compound	space group	experimental value	method	mean atomic volume [Å³/atom]
hexagonal close-packed lead	-	volume 29.31 Å³/atom (diffraction)	r2SCAN meta-GGA	31
orthorhombic LaTh3Zn2	No. 42	-	PET-MAD-S 1.6 (machine-learned potential)	27
LiVF4	I41/a	-	GGA-PBEsol	9
cubic HfNiPb	No. 216	-	GGA-PBEsol	19
D022 tantalum trialuminide	-	volume 15.75 Å³/atom (293 K, diffraction)	EAM (force field)	17
orthorhombic SrH4O3	No. 26	-	PBE+D3(BJ)	9
rhombohedral AuSbTe2	No. 160	-	GGA-PBE	28
MnP-type nickel monosilicide	No. 62	volume 12.10 Å³/atom (diffraction)	PET-OMAD-S (machine-learned potential)	12